Simulation summary

Within GGA-PBEsol, zinc-blende ZnS in F-43m (remark: without LO-TO splitting) is found to have a highest zone-center phonon frequency of 281 cm-1. In the lab, it shows a highest zone-centre phonon of 278 cm⁻¹ (at 16 K, by Raman scattering).